Computed values

the RuCo4Ni (1 1 0) surface (#38) (film 4.3 angstroms in thickness) was studied in WC, where its vacuum work function equals 4.33 eV.
Within r2SCAN, the MnCo3 (0001) surface (#166) (film 9.9 angstroms in thickness) (remark: doubtful: the result may owe much to the strain of another method's geometry) is found to have a total magnetic moment per atom of 2.09 μB/atom.
Within optB88-vdW, the (110) surface of MgNb2Rh3 (P4/mmm) (8.2 Å film) is found to have an average DOS within approximately ±0.2 eV of the Fermi level of 0.844 states/eV per atom.
SrAl4O7 (#15) was studied in HSE06, where its a-axis length equals 13.08 Å, its b lattice parameter equals 9.032 Å, its c-axis length equals 5.547 Å and its cell angle beta (conventional cell) equals 106.3 deg. Experimentally, it has a = 13.039, b = 9.011, c = 5.536 Å (crystal structure refinement, on the paper's own axes).
Within r2SCAN, a Mn-for-Si substitution (MnSi) in B2 RuSi (1 of 16 replaced) is found to have an a-axis length of 2.918 Å, a doped-site bond distance d_avg, averaged over the 8 nearest neighbours of 2.582 Å and a ΔV_atom/V_atom of 0.432 %.
Within MACE-MPA-0 (machine-learned potential), YMn2GeSi (#107) is found to have an atomic volume of 16.4 Å³/atom.
the Ge2Si3 (1 0 0) surface (#15) (8.7 Å thick hydrogen-passivated film) was studied in TM, where its ionisation energy equals 5.04 eV.
Within r2SCAN, a W-for-Ti substitution (WTi) in TiCuAl4 (#139) (1 of 4 replaced) is found to have an average DOS within approximately ±0.4 eV of the Fermi level of 0.557 states/eV per atom.
Within HSE06, a (010) film of CaPb2Te3 (thickness ~10 Å, Sr replacing the outermost Ca atoms) is found to have an ionisation energy of 4.57 eV.
Within PET-OMat-S (machine-learned potential), TaSb (#198) is found to have a bulk elastic modulus of 138 GPa.
Within PBEsol, the (010) surface of Lu4Hf3O12 (P-1) (12.1 Å film) is found to have a surface energy γ of 1.36 J/m2.
Within BEEF-vdW, BaCu4As2 (#166) is found to have an average DOS within approximately ±0.4 eV of the Fermi level of 0.266 states/eV per atom.
VWTi2C4 (#12) was studied in r2SCAN, where its a-axis length equals 5.242 Å, its b lattice parameter equals 3.029 Å, its c-axis length equals 10.11 Å, its mass per unit volume equals 7.951 g/cm³, its average distance from each atom to its closest neighbor equals 2.137 Å and its average distance from V to its 6 nearest neighbors equals 2.108 Å.
the In3AlN2As2 (0 1 0) surface (#8) (film 5.5 angstroms in thickness) was studied in r2SCAN, where its electron affinity (EA) equals 4.32 eV.
Within rMS-RPBEl, the CrIr (1 0 0) surface (#51) (film 12.5 angstroms in thickness) (remark: doubtful: it includes the strain energy of another functional's geometry) is found to have a surface energy γ of 2.67 J/m2.
A Zn-for-Au substitution (ZnAu) (4-fold site) in Sr2Au3Al4Sb (#115) (1 of 12 replaced) was studied in LDA (remark: doubtful: it includes the strain energy of another functional's geometry), where its substitution energy equals 0.84 eV.
Within LDA, a neutral Ga vacancy (next to 2 As and 2 P) in In2Ga3PAs4 (Cm) (30-atom cell) is found to have a calculated electronic gap between occupied and empty levels of 0.000 eV.
Na2AuCoO4 (#38) was studied in HSE06 (remark: not the ground state), where its largest local spin magnetic moment μ_spin equals 1.745 μ_B.
A Ni-for-Ca substitution (NiCa) in K2NiF4-type Ca2SiO4 (doped with 25% nickel) was studied in r2SCAN, where its total spin moment per cell equals 2 μ_B and its largest local spin magnetic moment μ_spin equals 1.601 μ_B.
Within HSE06, Ba4Sn2SiGe9 (#8) is found to have a calculated electronic band gap of 0.00 eV.
Within r2SCAN, the In3Ga2Sn2 (1 0 0) surface (#12) (film 5.1 angstroms in thickness) is found to have a vacuum work function of 4.20 eV.
Neutral Mo on the Nb site (MoNb) (next to 6 Mo, 6 Nb and 2 Pt) in Nb6Mo5Pt (#12) (24-site supercell) was studied in HSE06, where its average DOS within approximately ±0.4 eV of the Fermi level equals 0.447 states/eV per atom.
the Zr2O (0 1 0) surface (#58) (film 8.5 angstroms in thickness) was studied in HSEsol, where its vacuum work function equals 3.80 eV.
A S-for-As substitution (SAs) (8-fold site) in Nb4Rh5As5 (#82) (1 of 15 replaced) was studied in PBEsol, where its substitution energy equals 0.40 eV.
Within r2SCAN, the CuSn2 (3 1 1) surface (#225) (film 9.6 angstroms in thickness) is found to have a surface energy γ of 0.56 J/m2.
the Heusler MgNi2In (1 1 0) surface (#225) (film 6.5 angstroms in thickness) was studied in LDA, where its surface energy γ equals 1.64 J/m2.
Within r2SCAN, a neutral vacant W site (VW) (next to 5 Mo and 3 W) in W4Mo3 (#160) (28-site supercell) is found to have an average outward breathing displacement of the defect's nearest neighbours of -0.009 Å and a maximum change in position of a host atom of 0.034 Å.
Within r2SCAN, Sc2Zr2Ti3MnP4 (Cmm2) is found to have an average distance from Mn to its 5 nearest neighbors of 2.616 Å.
YPd2Si2 (#139) was studied in r2SCAN, where its average DOS within approximately ±0.4 eV of the Fermi level equals 0.466 states/eV per atom.
Within HSEsol, a sheet of VSn2S2Se4 (#8) (2 monolayers) is found to have a total magnetic moment per atom of 0.11 μB/atom.
Within HSE06, the Mn2Ga2Si (0001) surface (#164) (film 5.0 angstroms in thickness) is found to have a largest local spin magnetic moment μ_spin of 3.937 μ_B.
A Zr-for-In substitution (ZrIn) (site 2 of 2) in Zn3In2Se6 (#146) (1 of 6 replaced) was studied in DSH, where its calculated width of the largest electronic gap close to EF equals 1.671 eV, its total spin moment per cell equals 1 μ_B and its largest local spin magnetic moment μ_spin equals 0.345 μ_B.